Crystal & Symmetry & Case & measured & Method & Theoretical E$_{g}$^dir [eV] \\
\hline
Rb$_{2}$HfBr$_{4}$I$_{2}$ & C2/m & +2.4% uniaxial strain along [010], other dimensions held & - & HISS & 4.325 \\
TlGaF$_{6}$ & R-3 & - & - & EV93 & 3.474 \\
ordered Cd$_{0.5}$Zn$_{0.5}$S$_{0.5}$Se$_{0.5}$ & R3m & - & Cd0.5Zn0.5S0.5Se0.5 (wurtzite, P63mc): band gap = 2.45 eV (film, 300 K, optical transmission) & DFT-PBEsol & 0.721 \\
Cd4SSe3 & Pm & +1.6% biaxial strain in the (001) plane, other dimensions held & - & GW (G0W0 from HSE06) & 1.629 \\